Mg2CdZn2S5 (space group R3m) by MACE-MPA-0 (machine-learned potential) => bulk modulus B_0 59 GPa
CsLaO2 (space group P4mm) by MACE-MPA-0 (machine-learned potential) (remark: doubtful: it relaxed to a cell whose proportions differ from the given one's by over 8%) => bulk modulus B_0 28 GPa
cubic strontium tin oxide (space group Pm-3m) by CHGNet 0.3.0 (machine-learned potential) => bulk modulus B_0 158 GPa
In4Bi3Sb (space group P-43m) by LDA => bulk modulus B_0 41 GPa
Ga2AlN3 (space group Imm2) by SevenNet-l3i5 (machine-learned potential) => bulk modulus B_0 177 GPa
In3GaAlN5 (space group Cm) by SevenNet-l3i5 (machine-learned potential) => bulk modulus B_0 145 GPa
GeSi13 (space group Cm) by MACE-MPA-0 (machine-learned potential) => bulk modulus B_0 85 GPa
ReMoO6 (space group P4/mmm) by PET-OMat-S (machine-learned potential) => bulk modulus B_0 213 GPa
ordered MgSe0.5S0.5 (space group P-4m2) by PET-MAD-S 1.6+D3(BJ) (machine-learned potential) => bulk modulus B_0 53 GPa
HfZr2N3 (space group P2/m) by PBE => bulk modulus B_0 253 GPa
NaTi2CP (space group P4mm) by PET-OMAD-S (machine-learned potential) => bulk modulus B_0 47 GPa
CsKTeCl6 (space group F-43m) by PET-MAD-S 1.6 (machine-learned potential) => bulk modulus B_0 13 GPa
LaN (space group Fm-3m), on the lattice of TmN by PET-OMat-S (machine-learned potential) => bulk modulus B_0 306 GPa; vs measured: LaN (rocksalt (B1), Fm-3m): bulk modulus = 135 GPa (powder, 300 K, high-pressure XRD)
CoTiAl2 (space group P4/mmm) by PET-OMat-S (machine-learned potential) => bulk modulus B_0 131 GPa
Sc3GaC (space group Pm-3m), on the lattice of Sc3SnC by PET-MAD-S 1.6 (machine-learned potential) => bulk modulus B_0 85 GPa
GaScNAs (space group P3m1) by PET-MAD-S 1.6 (machine-learned potential) => bulk modulus B_0 93 GPa
AgCd (space group Pm-3m) by PBE+D3(BJ) => bulk modulus B_0 92 GPa
Ba2TiMoO6 (space group Fm-3m) by PBEsol => bulk modulus B_0 186 GPa
Au5Ag2 (space group R-3m) by PET-OMAD-S (machine-learned potential) => bulk modulus B_0 147 GPa
body-centered cubic vanadium metal by LDA => bulk modulus B_0 207 GPa; vs measured: bulk modulus = 162 GPa
Yb3SnO (space group Pm-3m) by PBEsol => bulk modulus B_0 72 GPa
LaGaAlSb3 (space group P3m1) by PET-MAD-S 1.6 (machine-learned potential) => bulk modulus B_0 41 GPa
tantalum monocarbide (space group F-43m) by WC => bulk modulus B_0 236 GPa; vs measured: TaC (Fm-3m): bulk modulus = 330 GPa (298 K, isothermal)
ordered Sc0.5In0.5N (space group P4/mmm) by PET-MAD-S 1.6 (machine-learned potential) => bulk modulus B_0 196 GPa